DFT results

According to r2SCAN0, orthorhombic perovskite samarium orthoferrite (remark: 4f levels left out) has a computed energy band gap of 5.1 eV. As measured, it has an optical gap of 2.06 eV. According to HSE06 with spin-orbit coupling, Zn2PN3 (Cmc21, no. 36) (r2SCAN-optimized structure) has a computed energy band gap of 4.2 eV. In experiments on it, the band gap is 4.2 eV (powder, N K-edge X-ray emission and absorption spectroscopy). According to HSE06+D3, 6H-perovskite Ba3ZnSb2O9 has a computed energy band gap of 4.5 eV. According to QSGW, Cs3Bi2I6Cl3 (P-3m1, no. 164) (cell and ions relaxed in r2SCAN+rVV10) has a computed energy band gap of 4.0 eV. Measurements on Cs3Bi2I6Cl3 (P-3m1) find a band gap of 2.07 eV. At the an optimally tuned hybrid with spin-orbit coupling level, CsYHgSe3 (Cmcm) (on the r2SCAN+rVV10 structure) shows a computed energy band gap of 2.7 eV. Measurements on CsYHgSe3 (Cmcm) find a band gap of 2.54 eV (orthorhombic, single crystal, (001) face, measured on (001) crystal face). At the PBE0 level, barium zinc tungstate (Fm-3m, no. 225) shows a computed energy band gap of 5.3 eV. According to DFT (PBE), ordoñezite (zinc antimonate) has a computed energy band gap of 0.6 eV. Measurements on it find a band gap of 3.35 eV (powder, UV-vis diffuse reflectance). According to HSEsol, gallium trichloride (C2/m, no. 12) has a computed energy band gap of 5.7 eV. According to G₀W₀@HSE06, Ba3Ho2P4S16 (Pbcn, no. 60) (r2SCAN-optimized structure) (remark: 4f levels left out) has a computed energy band gap of 4.4 eV. At the revPBE level, Cs2In2(Te4O10)(TeO3)2 (P-1, no. 2) shows a computed energy band gap of 3.1 eV. According to HISS, wurtzite AlN (P63mc) (on the r2SCAN structure) has a computed energy band gap of 6.6 eV. In experiments on AlN (P63mc), the band gap is 6.3 eV (hexagonal). According to HSE06 hybrid DFT, monoclinic lanthanum phosphate has a computed energy band gap of 7.5 eV. Experiment gives it a band gap of 8.7 eV. At the B3LYP level, SmBiW2O9 (Pnma, no. 62) (r2SCAN-optimized structure) (remark: 4f levels left out) shows a computed energy band gap of 4.8 eV. At the BEEF-vdW level, TaCl4 (C2/m) shows a computed energy band gap of 1.2 eV. At the r2SCAN, corrected for spin-orbit coupling level, gold monoselenide (C2/m, no. 12) shows a computed energy band gap of 0.2 eV. Measurements on it find a band gap of 0.7 eV (β, bulk). At the PBE+D3 level, iron pyroborate (P-1, no. 2) (remark: D3 may have made this false) shows a computed energy band gap of 0.2 eV. In the lab, it shows a band gap of 3.6 eV (absorption edge from diffuse reflectance). According to HSE06 hybrid DFT, calcium metaniobate (Pbcn, no. 60) has a computed energy band gap of 5.5 eV. According to PBE0, pyrochlore Y2Ti2O7 (Fd-3m) (on the r2SCAN structure) has a computed energy band gap of 5.2 eV. At the G₀W₀@r2SCAN level, Cs2Ba3(P2O7)2 (P212121) (on the r2SCAN structure) shows a computed energy band gap of 8.0 eV. At the PBE0 level, GaF3 (R-3c) (on the r2SCAN structure) shows a computed energy band gap of 8.5 eV. Experiment gives it a band gap of 9.6 eV (rhombohedral). At the vdW-DF2 level, CsSc(SeO3)2 (Pnma, no. 62) shows a computed energy band gap of 4.0 eV. As measured, it has an optical gap of 5.2 eV (298 K, UV-vis diffuse reflectance). According to evGW0, Na3MoO4Cl (P4/nmm, no. 129) (r2SCAN-optimized structure) has a computed energy band gap of 8.0 eV. According to HSE06 hybrid DFT, chalcopyrite cadmium silicon arsenide (r2SCAN-optimized structure) has a computed energy band gap of 1.4 eV. Experimentally, it has a band gap of 1.55 eV (chalcopyrite, 298 K, direct). At the HSE06 hybrid DFT level, 1T-tin disulfide (cell and ions relaxed in r2SCAN+rVV10) shows a computed energy band gap of 2.3 eV. Measurements on it find a band gap of 2.28 eV (single crystal, 300 K, indirect, XPS and IPES).